{"formula": "CeB₂O₄Cl", "sg": "#2", "xc": "HSE06+D3", "theoretical E_gap [eV]": 4.56}
{"formula": "o-zirconium(IV) nitride", "xc": "HSE", "theoretical E_gap [eV]": 2.01, "expt.": "band gap = 1.8 eV (optical absorption)"}
{"formula": "CeMg₂Rh", "sg": "#63", "xc": "r²SCAN", "theoretical E_gap [eV]": 0.00}
{"formula": "Gd7Pt2Te2", "sg": "Imm2", "xc": "HSE", "theoretical E_gap [eV]": 0.00}
{"formula": "CaS (calcium sulphide)", "sg": "#216", "xc": "DD-RSH-CAM", "theoretical E_gap [eV]": 5.86, "expt.": "CaS (Fm-3m): band gap = 4.41 eV"}
{"formula": "MgZnS₂", "sg": "#33", "xc": "DD-r2SCANH with spin-orbit coupling", "theoretical E_gap [eV]": 4.88}
{"formula": "VCu", "sg": "#11", "xc": "r²SCAN", "theoretical E_gap [eV]": 0.00}
{"formula": "CuRuO₄", "sg": "#13", "xc": "r²SCAN", "theoretical E_gap [eV]": 0.00}
{"formula": "Ba3Ta2O8", "sg": "I41/a", "xc": "HSE", "theoretical E_gap [eV]": 5.52}
{"formula": "kesterite Ag₂ZnSiSe₄", "xc": "r2SCANh", "theoretical E_gap [eV]": 2.03}
{"formula": "calcite-type indium orthoborate", "xc": "an optimally tuned hybrid with spin-orbit coupling", "theoretical E_gap [eV]": 5.90, "expt.": "band gap = 5.4 eV (powder)"}
{"formula": "Sr₂InNbO₆", "sg": "#14", "xc": "HSE", "theoretical E_gap [eV]": 5.28}
{"formula": "Ba3ZnNb2O9", "sg": "P-3m1", "xc": "r2SCANh", "theoretical E_gap [eV]": 4.22}
{"formula": "NbPdSi", "sg": "#62", "xc": "r²SCAN", "theoretical E_gap [eV]": 0.00}
{"formula": "AgBe₂GaSe₄", "sg": "#121", "xc": "HSE", "theoretical E_gap [eV]": 2.67}
{"formula": "Al2GeO4(OH)2", "sg": "C2/c", "xc": "HSE", "theoretical E_gap [eV]": 6.30}
{"formula": "ilmenite-type calcium tin oxide", "xc": "HSE", "theoretical E_gap [eV]": 4.64, "expt.": "band gap = 4.4 eV (powder, optical absorption)"}
{"formula": "In₄GeSe₄", "sg": "#205", "xc": "TASK", "theoretical E_gap [eV]": 1.82}
{"formula": "Nb₂MoO₆", "sg": "#13", "xc": "r2SCAN+U", "theoretical E_gap [eV]": 0.46}
{"formula": "Zn₃BeTe₄", "sg": "#215", "xc": "DD-r2SCANH with spin-orbit coupling", "theoretical E_gap [eV]": 2.71}
{"formula": "GeI2", "sg": "R-3m", "xc": "HSE", "theoretical E_gap [eV]": 2.59, "expt.": "GeI2 (P-3m1): band gap = 2.59 eV (optical measurement)"}
{"formula": "Ca₄In₂N", "sg": "#141", "xc": "r²SCAN", "theoretical E_gap [eV]": 0.00}
{"formula": "AcAlO₃", "sg": "#221", "xc": "HSE", "theoretical E_gap [eV]": 5.59}
{"formula": "Ba₂LaCu₂NbO₈", "sg": "#140", "xc": "PBE0", "theoretical E_gap [eV]": 3.19}
{"formula": "InSb3Te6", "sg": "P21/m", "xc": "HSE", "theoretical E_gap [eV]": 0.34}
{"formula": "YGaS₃", "sg": "#36", "xc": "r2SCAN+rVV10", "theoretical E_gap [eV]": 2.18}
{"formula": "TlTaTeO₆", "sg": "#149", "xc": "HSE", "theoretical E_gap [eV]": 2.49}
{"formula": "Ag₂HgSnTe₂S₂", "sg": "#5", "xc": "HSE", "theoretical E_gap [eV]": 0.65}
{"formula": "BaZn2(BO3)2", "sg": "P212121", "xc": "r²SCAN", "theoretical E_gap [eV]": 3.96}
{"formula": "MgGa₃", "sg": "#221", "xc": "r²SCAN", "theoretical E_gap [eV]": 0.00}
{"formula": "monoclinic scandium oxyfluoride", "xc": "HSE", "theoretical E_gap [eV]": 6.40}
{"formula": "antifluorite disodium oxide", "xc": "r2SCAN0", "theoretical E_gap [eV]": 4.65}